First-principles data

Task: estimate the r²SCAN result for Na2SiTe4 (space group No. 2).
Answer: V/N 36.8 Å³ per atom

Q: What does TASK give for Na2Li4Br3Cl3 (space group No. 99)?
A: The calculated smallest vertical gap minus fundamental gap at the TASK level is 0.04 eV.

Q: What does r²SCAN give for NaAu4Zn2 (space group No. 139)?
A: The magnetic moment is 0.00 μ_B/atom.

Task: estimate the r²SCAN result for Sr2PbN (space group No. 63).
Answer: rms Fermi velocity 7.93 10⁵ m/s and r2SCAN plasma frequency anisotropy ω_p,max/ω_p,mid 2.0

Q: What does r²SCAN give for ZnIBr (space group No. 12) (window: 120 400)?
A: The wavenumber of the most intense Raman band in the 120–400 cm⁻¹ region is 157 cm-1, the differential Raman cross-section per unit volume of the most intense peak between 120 and 400 cm⁻¹ is 355.4 10⁻⁹ per cm and steradian, the total Raman scattering efficiency in the 120–400 cm⁻¹ range (excluding LO modes) is 380.2 10⁻⁹ per cm and steradian, the integrated intensity of the strongest Raman peak between 120 and 400 cm⁻¹ relative to the total above 50 cm⁻¹ (LO modes excluded) is 34 % and the maximum phonon frequency ω_max at the Gamma point (no NAC) is 237 cm-1.

Q: What does r2SCAN+rVV10 give for zinc blende lithium fluoride (remark: without LO-TO splitting)?
A: The highest phonon wavenumber at q = 0 (without LO–TO splitting) is 463 cm-1.
Experiment gives LiF (Fm-3m) a highest zone-centre phonon of 305.2 cm⁻¹.

Q: What does r²SCAN give for BaAg2Sb2 (space group No. 129)?
A: The magnetic moment is 0.00 μ_B/atom.

Q: What does strained cells' stresses (r2SCAN+rVV10) give for zirconium diselenide (space group No. 164)?
A: The input longitudinal modulus for the AMSET calculation is 66 GPa.

Q: What does r²SCAN give for Mg8SiTe (space group P4mm)?
A: The ΔH_f is -0.02 eV atom⁻¹.

Q: What does r2SCAN+rVV10 give for NaTa3O7 (space group I-4m2)?
A: The mass per unit volume is 8.58 g cm⁻³, the E_hull (compound itself excluded from the hull) is 120 meV atom⁻¹, the crystal binding energy relative to isolated atoms is 7.04 eV atom⁻¹ and the electronic DOS g(E_F) is 0.11 per eV per atom.

Q: What does r2SCAN+rVV10 give for Pb2SBr2 (space group No. 164)?
A: The V/N is 31.3 Å³ per atom.

Task: estimate the HSE result for Hg2SnSe4 (space group No. 121).
Answer: magnetic moment 0.00 μ_B/atom

Q: What does r2SCAN, of the electrons alone, at long wavelengths give for calcium hexafluorosilicate (space group No. 146)?
A: The optical refractive index is 1.391 and the birefringence Δn is 0.012.

Task: estimate the GGA-PBEsol result for Ti5ON4 (space group No. 87).
Answer: ΔH_f -2.07 eV atom⁻¹

Q: What does HSE give for CrVO4-type InPO4 (space group Cmcm)?
A: The calculated direct gap E_g^dir is 4.60 eV.

Q: What does HSE give for MgCdSi2Se6 (space group No. 5)?
A: The calculated band gap is 3.19 eV.